First-principles data

Compound, Symmetry, System, Functional, Remark, Calculated VBM–CBM gap [eV], measured
ordered Ga0.75Al0.125In0.125As0.875Sb0.125, Cm, -0.5% uniaxial strain along [001], vdW-DF2, doubtful: the gap is so narrow that the bands may be crossed or inverted, 0.03, -
Mn3ZnC2, P63/mmc, spins ferromagnetic, hybrid DFT (HSE06), -, 0.00, -
CdGa4Se7, C2/c, -, r2SCANh, -, 1.03, -
Ni9SbSn2, P4/mmm, -, PBEsol+DMFT, -, 0.00, -
VMoNi8, P4/m, -, hybrid DFT (HSE06), -, 0.00, -
ε-Ag3Sn, Pmmn, +1% biaxial strain in the (100) plane, HISS, -, 0.00, "unstrained Ag3Sn (Pmmn): band gap 0 eV (a metal, no gap)"
Na2ZnBr4, Cmmm, -, WC, -, 3.16, -
ordered In0.2Ga0.8P0.2Sb0.8, I-4, on the lattice of InAl4PSb4, hybrid DFT (HSE06), -, 0.80, -
Ta2MoAl7Co, Cm, -, HISS, -, 0.00, -
Cs3NbO4, I-42m, -, hybrid DFT (HSE06), -, 4.56, -
C6H6AlIO2, P-1, at 2 GPa, rev-vdW-DF2, -, 2.86, -
C2MgN2Se2, P21/c, at 1.5 GPa, HSE06+D3, -, 3.92, -
GeBi2Te4, R-3m, +1% biaxial strain in the (10-10) plane, hybrid DFT (HSE06), -, 1.09, "unstrained GeBi2Te4 (trigonal, R-3m): band gap 0.19 eV"
Hf3S5Se, Cm, +0.75% shear strain between [010] and [100], PBEsol0, -, 2.25, "unstrained Hf3S5Se (alloy, P-3m1): band gap 1.73 eV (300 K, optical absorption edge)"
powellite (CaMoO4), -, -, DD-r2SCANH, -, 6.15, "band gap 3.79 eV (tetragonal scheelite, powder, UV-vis diffuse reflectance)"
Y3P2Bi, P-3m1, at 4 GPa, hybrid DFT (HSE06), -, 0.00, -
TaW2Mo5, I4/mmm, -, PBEsol+DMFT, -, 0.00, -
ordered Ga0.8Al0.2Sb0.4As0.6, Imm2, -, r2SCAN+rVV10, -, 0.61, -
Pb3Hg2ZnTe6, Cm, -, hybrid DFT (HSE06), -, 1.16, -
Cu2Ge, P4/nmm, -, DFT (LDA), -, 0.00, -
Ta5MoSi8, Amm2, -, DFT (PBEsol), -, 0.00, -
SnZn4Te5, R-3m, -, DFT (r2SCAN), -, 0.00, -
HfIrSn, F-43m, -, mBEEF, -, 0.00, -
CdAuP, P63/mmc, -, DFT (r2SCAN), -, 0.00, -
Fe2PtPdNi2, P4/mmm, -, r2SCAN+SOC, -, 0.00, -
TaNbAsO7F, Amm2, -, TPSS, doubtful: the gap is so narrow that the bands may be crossed or inverted, 0.05, -
NbSi3C4, Amm2, at 6 GPa, hybrid DFT (HSE06), -, 0.00, -
Co3Au3Sn2, Pm, on the lattice of Co3Cu3Sn2, HISS, -, 0.00, -
ZrSnPt2Se8, P2/m, -, PBE0, -, 1.63, -
MgCd2Te3, C2, -, DD-RSH-CAM+SOC, -, 1.50, -
Li2TlAsS4, I-42m, +0.5% biaxial strain in the (100) plane, DFT (r2SCAN), -, 1.67, -
K2TlPO4, Imm2, -, hybrid DFT (HSE06), -, 5.06, -